First-principles data

When cubic PTO (started as Pmmm) is calculated with DFT-PBEsol, the volume is 12.0 Å3/atom. Measurements on PbTiO3 (P4mm) find a volume of 12.68 Å³/atom (298 K, diffraction).
We ran PET-OMat-S (machine-learned potential) on zinc-blende aluminium phosphide (+1% biaxial strain in the (001) plane) and found that its volume is 21.1 Å3/atom.
We ran DFT-PBE on HfGe3O8 (I4/mmm, No. 139) and found that its volume is 9.9 Å3/atom.
When magnesium germanium nitride (MgGeN2) (R3m, No. 160) (+0.75% biaxial strain in the (0001) plane) is calculated with MACE-MPA-0 (machine-learned potential), the volume is 12.7 Å3/atom.
We ran GFN1-xTB (tight binding) on ZrTi3N4 (Pm-3m, No. 221) (+2% uniaxial strain along [001]) and found that its volume is 9.5 Å3/atom.
When Zr4C3N (R-3m, No. 166) is calculated with SevenNet-l3i5 (machine-learned potential), the volume is 13.0 Å3/atom.
We ran DFT (LDA) on Nb3MoO8 (Cmmm) (remark: doubtful) and found that its volume is 11.3 Å3/atom.
When B2 LiMg (at 3 GPa) is calculated with DFT-r2SCAN, the volume is 18.4 Å3/atom.
When Pb2TiNbO6 (P4/mmm, No. 123) is calculated with DFT (LDA), the volume is 12.4 Å3/atom.
We ran PBE+D3(BJ) on HfMoSe4 (P-3m1, No. 164) and found that its volume is 21.9 Å3/atom.
We ran DFT-PBEsol on cubic lanthanum gallate and found that its volume is 11.6 Å3/atom. When LaGaO3 (Pnma) is measured, the volume is 11.74 Å³/atom (diffraction).
We ran DFT-PBEsol on cubic BaZrO3 (Pm-3m) (+1% biaxial strain in the (111) plane) and found that its volume is 14.8 Å3/atom. In the lab, unstrained BaZrO3 (Pm-3m) shows a volume of 14.73 Å³/atom (diffraction).
We ran r2SCAN+rVV10 on GeSb2S4 (R3m, No. 160) (at 6 GPa) and found that its volume is 20.7 Å3/atom.
We ran DFT (LDA) on PbSrHfTiO6 (F-43m, No. 216) and found that its volume is 12.6 Å3/atom.
We ran DFT-PBE on Tc2N (P63/mmc, No. 194) and found that its volume is 11.3 Å3/atom.
We ran BLYP on Ru3Co (Pmm2, No. 25) and found that its volume is 13.7 Å3/atom.
When InAlAsSb (Pm, No. 6) is calculated with SevenNet-0 (machine-learned potential), the volume is 29.6 Å3/atom.
We ran DFT-PBEsol on Hf3TiO8 (P2/m, No. 10) and found that its volume is 11.8 Å3/atom.
We ran DFT-PBE on Ru3Rh (R-3m, No. 166) and found that its volume is 13.9 Å3/atom.
When YAl2BSb4 (P3m1) is calculated with DFT-PBE, the volume is 29.6 Å3/atom.
When cubic perovskite potassium niobium oxide (-1.2% uniaxial strain along [111]) is calculated with PET-MAD-S 1.6 (machine-learned potential), the volume is 12.7 Å3/atom. Experimentally, unstrained KNbO3 (P4mm) has a volume of 12.98 Å³/atom (diffraction).
When HfTiC2 (P-6m2, No. 187) is calculated with DFT-PBEsol, the volume is 11.0 Å3/atom.
When CdSnSbBi (Pmm2, No. 25) (-2% biaxial strain in the (100) plane) is calculated with DFT (LDA) (remark: doubtful: it relaxed to a cell whose proportions differ from the given one's by over 8%), the volume is 26.7 Å3/atom.
We ran MACE-MPA-0 (machine-learned potential) on B2NP (P-4m2, No. 115) (remark: doubtful: it relaxed to a cell whose proportions differ from the given one's by over 8%) and found that its volume is 8.8 Å3/atom.
When Cd2SeTe (R3m, No. 160) is calculated with CHGNet 0.3.0 (machine-learned potential), the volume is 32.8 Å3/atom.
We ran DFT-PBE on KZrPBr2 (P-6m2, No. 187) and found that its volume is 32.1 Å3/atom.
When lithium hexafluoromanganate(IV) (Li2MnF6) (P-3m1, No. 164) (-1% biaxial strain in the (0001) plane) is calculated with DFT-PBEsol, the volume is 10.0 Å3/atom. Experiment gives unstrained Li2MnF6 (P-3m1) a volume of 10.44 Å³/atom (diffraction).
We ran DFT (LDA) on PZO (PbZrO3) (Amm2, No. 38) (-1% biaxial strain in the (010) plane) and found that its volume is 13.9 Å3/atom. In experiments on unstrained PbZrO3 (Amm2), the volume is 14.36 Å³/atom (diffraction).
We ran DFT-PBE on In3Hg5O4 (C2/m, No. 12) (at 5 GPa) and found that its volume is 18.6 Å3/atom.
We ran MACE-MPA-0+D3(BJ) (machine-learned potential) on Cs2CdS2O6 (R-3m, No. 166) (at 1.5 GPa) and found that its volume is 17.5 Å3/atom.
We ran DFT-PBEsol on Sn2Si3 (Imm2, No. 44) (-0.5% biaxial strain in the (100) plane) and found that its volume is 25.1 Å3/atom.
When C54 titanium disilicide (Fddd, No. 70) (at 3 GPa) is calculated with DFT-PBEsol, the volume is 13.5 Å3/atom. In experiments on TiSi2 (Fddd) at ambient pressure, the volume is 14.14 Å³/atom (diffraction).